How well do first-principles methods describe Rb2Te (Fm-3m)?

Lattice constant a
- calculated, DFT (LDA): 8.278 Å
- measured: 8.49 Å (powder)